{"formula": "Lu₂Si₂O₇", "sg": "No. 12", "case": "+1.5% equibiaxial strain in (100)", "xc": "DFT (r2SCAN)", "mean atomic volume [Å3/atom]": 12.8, "experiment": "unstrained Lu2Si2O7 (C2/m): volume = 12.51 Å³/atom (293 K, diffraction)"}
{"formula": "AlV₂", "sg": "No. 63", "case": "pressure: 3 GPa", "xc": "DFT (PBEsol)", "remark": "without LO-TO splitting", "highest optical phonon frequency at Γ [cm^-1]": 401}
{"formula": "NbOIBr2", "sg": "C2", "xc": "r2SCAN+D3(BJ)", "remark": "doubtful: two programs disagree under rVV10", "electron effective mass m* [m_0]": 3.84}
{"formula": "Pt7Ni2", "sg": "P-31m", "case": "at 7.5 GPa", "xc": "DFT (PBEsol)", "net magnetization [μB per atom]": 0.34}
{"formula": "Co₃MoTi₄", "sg": "No. 123", "xc": "PBEsol+SOC", "D(E) averaged from about 0.2 eV below to about 0.2 eV above EF [states/eV per atom]": 0.953}
{"formula": "HgPb₄S₂Se₃", "sg": "No. 160", "xc": "hybrid DFT (HSE06)", "remark": "without LO-TO splitting", "highest optical phonon frequency at Γ [cm^-1]": 231}
{"formula": "VTi₃C₄", "sg": "No. 221", "xc": "DFT (r2SCAN)", "remark": "doubtful", "alloy formation enthalpy from the Fm-3m parent compounds TiC and VC [meV per atom]": 7.336}
{"formula": "Ga₃NP₂", "sg": "No. 44", "xc": "DFT (PBEsol)", "mean atomic volume [Å3/atom]": 16.8}